Simulation summary

Within AK13, PbSi<sub>4</sub>C<sub>5</sub> in P3m1, no. 156 is found to have a hole mass (harmonic mean over directions) of 0.706 m_e.

ordered Ta<sub>1.5</sub>Nb<sub>0.5</sub>Ru in Amm2, no. 38 was studied in PBEsol, where its bulk modulus equals 249 GPa.

Within Stillinger-Weber (force field), Cd<sub>3</sub>HgS<sub>2</sub>Se<sub>2</sub> in R3m, no. 160 is found to have an elastic constant C44 of 29.07 GPa, a Poisson's ratio (Hill average) of 0.271, a longitudinal speed of sound in a polycrystal of 4.106 km/s, a transverse speed of sound in a polycrystal of 2.301 km/s and an elastic Debye temperature of 256.4 K.

h-boron nitride was studied in vdW-DF3-opt2, where its computed smallest direct gap equals 4.521 eV. When BN (hexagonal (h-BN), P63/mmc) is measured, the smallest direct gap is 6.4 eV (film, 300 K, photocurrent spectroscopy).

Within optB88-vdW, 3R-NbSe2 in R3m (+1% biaxial strain in the (0001) plane) is found to have a volume of 23.4 Å³ per atom. Measurements on unstrained NbSe2 (R3m) find a volume of 21.62 Å³/atom (diffraction).

Sc<sub>2</sub>H<sub>2</sub>IBr<sub>3</sub> in P3m1, no. 156 was studied in HISS, where its computed smallest direct gap equals 3.430 eV.

Within HISS+SOC, TiGeSi in Cmmm, no. 65 is found to have a computed band gap of 0.00 eV.

ScZr<sub>3</sub>Ga<sub>2</sub> in P-4m2, no. 115 was studied in PBEsol (remark: without LO-TO splitting), where its highest zone-center phonon equals 257 cm⁻¹.

V<sub>2</sub>Ir<sub>3</sub> in I4/mmm, no. 139 was studied in HSE06, where its formation energy equals -0.35 eV per atom.

BaCu<sub>3</sub>O<sub>4</sub> in Cmmm, no. 65 was studied in r2SCAN, where its volume equals 14.9 Å³ per atom. Experimentally, it has a volume of 14.80 Å³/atom (diffraction).

BeCu2SnTe4 in I-4 was studied in PBEsol, where its lowest optical phonon at the zone centre (negative if imaginary) equals 55.67 cm⁻¹.

CsLuO<sub>2</sub> in P6<sub>3</sub>/mmc, no. 194 was studied in r2SCAN, where its formation energy equals -2.90 eV per atom.